{"compound": "Rb2CaMgF6", "space_group": "Fm-3m, No. 225", "system": "at a pressure of 4.5 GPa", "method": "r²SCAN", "minimum optical phonon frequency ω_min at the Γ point (imaginary modes negative) [cm-1]": 86.19}
{"compound": "TaWCoRu5", "space_group": "Immm, No. 71", "method": "HSE06", "v_L (polycrystal) [km s⁻¹]": 6.205, "S-wave velocity of the polycrystalline material [km s⁻¹]": 3.405, "elastic Debye temperature θ_D [K]": 472.6}
{"compound": "LiLuNiSn", "space_group": "F-43m, No. 216", "system": "biaxially strained by -2% in the (001) plane", "method": "HSE06", "remark": "without LO-TO splitting", "maximum zone-center phonon frequency (no LO-TO splitting) [cm-1]": 396}
{"compound": "IrGe", "space_group": "P2_13, No. 198", "measured": "IrGe (Pnma): formation enthalpy -66.21 kJ/mol (direct synthesis calorimetry)", "method": "HSE06", "enthalpy of formation [eV/atom]": -0.29}
{"compound": "Al4P3As", "space_group": "P-4m2, No. 115", "system": "biaxially strained by +2% in the (001) plane, cell otherwise fixed", "method": "r²SCAN", "minimum optical phonon frequency ω_min at the Γ point (imaginary modes negative) [cm-1]": 106.3}
{"compound": "CaMg2PdPt", "space_group": "Cmcm", "method": "LDA", "remark": "doubtful: it includes the strain energy of another functional's geometry", "energy relative to the composition-weighted average of CaMg2Pt2 and CaMg2Pd2 in their I4/mmm forms [meV atom⁻¹]": -3.007}
{"compound": "Au3Cu", "space_group": "Pm-3m, No. 221", "system": "biaxially strained by +2% in the (110) plane, cell otherwise fixed", "method": "HSE06", "remark": "without LO-TO splitting", "maximum zone-center phonon frequency (no LO-TO splitting) [cm-1]": 141}
{"compound": "In3Al3Sb2As4", "space_group": "P3m1, No. 156", "system": "at a pressure of 2 GPa", "method": "HSE06", "calculated band gap [eV]": 1.01}
{"compound": "Ti4PtAg", "space_group": "P4/mmm, No. 123", "method": "HSE06", "atomic volume [A^3/atom]": 16.6}
{"compound": "Al2CS", "space_group": "I-42d, No. 122", "method": "HSE06", "effective mass of electrons [m0]": 0.31}
{"compound": "HfZrS3Te", "space_group": "Cm, No. 8", "system": "biaxially strained by +1.5% in the (100) plane, cell otherwise fixed", "method": "HSE06+D3(BJ)", "calculated min. direct gap [eV]": 0.673, "energy relative to the unstrained structure [meV atom⁻¹]": 4.960, "mean biaxial stress (tension positive) [GPa]": 2.177}
{"compound": "CdZn5Se6", "space_group": "P3m1, No. 156", "system": "in the MgZn5Se6 lattice", "method": "r²SCAN", "minimum optical phonon frequency ω_min at the Γ point (imaginary modes negative) [cm-1]": 27.04, "average high-frequency dielectric constant": 6.333, "directionally averaged long-wavelength refractive index": 2.517}
{"compound": "In3AlTe6", "space_group": "Cm, No. 8", "method": "HSE06+D3(BJ)", "calculated min. direct gap [eV]": 0.600}
{"compound": "La2InGa3Al4", "space_group": "Amm2, No. 38", "method": "r²SCAN", "remark": "without LO-TO splitting", "maximum zone-center phonon frequency (no LO-TO splitting) [cm-1]": 287}
{"compound": "Sr2MnO2Cl2", "space_group": "I4/mmm, No. 139", "system": "[001] axis strained by +1.6%, remaining dimensions unchanged", "method": "r²SCAN", "largest atomic spin magnetic moment [Bohr magnetons]": 4.234, "energy relative to the unstrained structure [meV atom⁻¹]": 1.111, "axial stress under uniaxial loading (tensile positive) [GPa]": 1.134}
{"compound": "LaSi4Ge", "space_group": "Cm, No. 8", "method": "r²SCAN", "enthalpy of formation [eV/atom]": -0.14}
{"compound": "Sr2ZnCdO2Te2", "space_group": "Cm", "method": "LDA", "remark": "doubtful: it includes the strain energy of another functional's geometry", "enthalpy of formation [eV/atom]": -1.64}
{"compound": "CoNi3Cu2", "space_group": "P2/m, No. 10", "method": "PBEsol", "v_L (polycrystal) [km s⁻¹]": 5.895, "S-wave velocity of the polycrystalline material [km s⁻¹]": 3.063, "elastic Debye temperature θ_D [K]": 463.6}
{"compound": "SrMg2O3", "space_group": "Immm, No. 71", "method": "rigid-ion Morse (force field)", "atomic volume [A^3/atom]": 12.4}
{"compound": "TaNb2N3", "space_group": "R32, No. 155", "method": "PBEsol", "remark": "without LO-TO splitting", "maximum zone-center phonon frequency (no LO-TO splitting) [cm-1]": 575}
{"compound": "Cd2Zn3SSe4", "space_group": "R3m, No. 160", "system": "biaxially strained by -1.5% in the (11-20) plane", "method": "PET-OMat-S+D3(BJ) (machine-learned potential)", "minimum optical phonon frequency ω_min at the Γ point (imaginary modes negative) [cm-1]": 25.29}
{"compound": "Mg3HgSSe3", "space_group": "Amm2, No. 38", "method": "MACE-MPA-0 (machine-learned potential)", "shear modulus (VRH average) [GPa]": 17.19, "Young's modulus E in the Hill approximation [GPa]": 45.92, "highest Γ-point phonon frequency of the simulation cell [cm-1]": 308.6, "Poisson's ratio from the Hill-averaged bulk and shear moduli": 0.336, "v_L (polycrystal) [km s⁻¹]": 4.095, "S-wave velocity of the polycrystalline material [km s⁻¹]": 2.034}
{"compound": "GaAlAsSb", "space_group": "P3m1, No. 156", "system": "at a pressure of 6 GPa", "method": "PET-OMAD-S (machine-learned potential)", "atomic volume [A^3/atom]": 23.5}
{"compound": "1T-TiS2", "method": "LDA (VWN)", "density of states N(E) averaged over approximately E_F ± 0.4 eV [states/eV per atom]": 0.265}
{"compound": "SnSi2O6", "space_group": "Ima2, No. 46", "method": "HSE06", "minimum optical phonon frequency ω_min at the Γ point (imaginary modes negative) [cm-1]": -54.14}
{"compound": "Ag2B", "space_group": "P6_3/mmc, No. 194", "method": "r²SCAN", "atomic volume [A^3/atom]": 14.3}
{"compound": "chalcopyrite MgSnSb2", "method": "B1WC", "calculated band gap [eV]": 0.98}
{"compound": "Tl2HSeBr", "space_group": "P2_1/m, No. 11", "system": "biaxially strained by +1.2% in the (001) plane", "method": "r2SCAN+rVV10", "energy relative to the unstrained structure [meV atom⁻¹]": 0.532, "mean biaxial stress (tension positive) [GPa]": 0.264}
{"compound": "CsIrTe2", "space_group": "R-3m, No. 166", "system": "+2.25% strain applied along the [0001] axis", "method": "r2SCAN+D3(BJ)-ATM", "energy relative to the unstrained structure [meV atom⁻¹]": 2.440, "axial stress under uniaxial loading (tensile positive) [GPa]": 1.135}
{"compound": "CsH2SI", "space_group": "Pmma, No. 51", "method": "PBEsol", "elastic Debye temperature θ_D [K]": 105.7}
{"compound": "Hf2ZrGa3", "space_group": "Cmmm, No. 65", "system": "biaxially strained by +0.75% in the (001) plane", "method": "r2SCAN+SOC", "atomic volume [A^3/atom]": 18.4}
{"compound": "Zr2GaSb3", "space_group": "P-4m2, No. 115", "system": "[100]–[001] shear strain: +1.2%", "method": "r²SCAN", "mean NN distance [Å]": 2.913, "shortest center-to-vertex distance in the Sb coordination polyhedron [Å]": 2.779, "longest center-to-vertex distance in the Sb coordination polyhedron [Å]": 3.476}